Q: What does r2SCAN meta-GGA give for the (11-20) facet of Ca2N (R-3m, no. 166) (film thickness 3.6 Å)?
A: The density of states within about 0.2 eV of the Fermi level is 0.362 states/eV per atom.

Task: estimate the DFT (PBEsol) result for IrCu2Al3 (Cmmm, no. 65).
Answer: density of states within about 0.2 eV of the Fermi level 0.249 states/eV per atom

Task: estimate the r2SCAN meta-GGA result for Pb2Si4C3Ge3 (Cm, no. 8).
Answer: density of states within about 0.4 eV of the Fermi level 0.259 states/eV per atom

Task: estimate the DFT (PBE) result for a neutral N-site vacancy (next to 3 Cr) in HfNbCrN3 (P3m1, no. 156) (24 atoms/cell) (remark: doubtful: the cells may differ in a second way, such as a distortion that only some of them made, so their differences needn't come from the stated change).
Answer: density of states within about 0.4 eV of the Fermi level 0.397 states/eV per atom, spin polarisation near the Fermi level -4.31 %, net spin moment of the cell 8.038 μB and largest spin moment on one atom 2.019 μB

Q: What does r2SCAN meta-GGA give for the (100) facet of NiBiP (Pca2_1, no. 29) (film thickness 12.0 Å)?
A: The work function is 4.24 eV.

Q: What does DFT (PBE) give for Ta2MoCo (Fm-3m)?
A: The lowest optical phonon at the zone centre (negative if imaginary) is 141.8 cm⁻¹.

Task: estimate the PBE+D3(BJ) result for a sheet of Bi2Sb2SeSTe4 (Cm) (2 layers) (remark: doubtful).
Answer: ionization potential 5.62 eV

Task: estimate the DFT (PBEsol) result for the (010) surface of Nb2O5 (Pmmn) (12.9 Å film).
Answer: ionization potential 5.82 eV
Experiment gives Nb2O5 (phase not stated) an ionisation energy of 7.79 eV.

Task: estimate the DFT-LDA result for a freestanding sheet of 2H-SnS2 (4-layer stack).
Answer: calculated band gap 1.26 eV
As measured, SnS2 (P-3m1) has a band gap of 2.27 eV (monolayer).

Q: What does r2SCAN meta-GGA give for a C-on-N substitution (next to 3 Al and 3 Y) in YAl2N3 (P2_1/m, no. 11) (substitution level 1/12)?
A: The lattice constant a is 5.670 Å, the lattice constant b is 3.049 Å, the lattice constant c is 7.582 Å, the mean distance from the doped site to its 6 nearest neighbours is 2.267 Å and the change in volume per atom is 1.153 %.

Q: What does r2SCAN meta-GGA give for the (100) surface of Cs2PdI6 (I4/mmm) (17.7 Å film)?
A: The mean distance to the nearest neighbour is 2.980 Å, the distance between the film's outermost nuclei is 17.32 Å and the shortest distance between two atoms is 2.650 Å.

Task: estimate the PET-MAD-S 1.6 (machine-learned potential) result for CdZnTe2 (P3m1).
Answer: formation energy -0.56 eV per atom

Task: estimate the DFT-LDA result for ZrSnSe4 (P2/m, no. 10) (remark: doubtful: it includes the strain energy of another functional's geometry).
Answer: formation energy -0.78 eV per atom

Task: estimate the DFT (PBE) result for CSi3 (R3m, no. 160) (remark: doubtful).
Answer: density of states within about 0.4 eV of the Fermi level 0.207 states/eV per atom

Task: estimate the SevenNet-0 (machine-learned potential) result for neutral antisite Ag on the Se sublattice in chalcopyrite AgInSe2 (32-atom cell, chemical potentials of the pure elements).
Answer: formation energy 2.08 eV

Task: estimate the DFT (PBEsol) result for the (110) facet of Fe5Co2 (C2/m, no. 12) (film thickness 11.5 Å) (remark: doubtful).
Answer: density of states within about 0.2 eV of the Fermi level 0.843 states/eV per atom and spin polarisation near the Fermi level -48.16 %

Q: What does DFT (PBEsol) give for As substituting for Ge (site 3 of 3) in a sheet of GeP (1 in 18)?
A: The electron affinity is 4.28 eV.

Task: estimate the DFT (PBE) result for a Cd-on-In substitution (site 1 of 2) in In2GaAlN4 (I-4, no. 82) (substitution level 1/8).
Answer: calculated widest gap near the Fermi level 0.676 eV and calculated gap between filled and empty levels 0.000 eV

Q: What does DFT (PBE) give for the (010) facet of GaAl4AsSb4 (P1, no. 1) (film thickness 4.3 Å)?
A: The ionization potential is 5.16 eV.

Q: What does PET-OMat-S (machine-learned potential) give for CrSe (P6_3/mmc, no. 194) (remark: not the ground state)?
A: The volume is 19.6 Å³ per atom.
Experiment gives it a volume of 17.97 Å³/atom (diffraction).

Task: estimate the MACE-MPA-0 (machine-learned potential) result for the (110) surface of Mo (Im-3m) (6.7 Å film).
Answer: surface energy 2.83 J/m²
In the lab, Mo (Im-3m) shows a mean surface energy of 1.96 J/m² (at melting point).

Task: estimate the DFT (PBEsol) result for ThAu2 (P6/mmm).
Answer: density of states within about 0.4 eV of the Fermi level 0.688 states/eV per atom

Q: What does DFT-LDA give for Ta3Nb2 (C2/m, no. 12)?
A: The lattice constant a is 10.25 Å, the lattice constant b is 3.255 Å and the lattice constant c is 7.249 Å.

Task: estimate the DFT (PBEsol) result for the (111) facet of L12 TiNi3 (Pm-3m, no. 221) (film thickness 4.1 Å).
Answer: density of states within about 0.2 eV of the Fermi level 1.192 states/eV per atom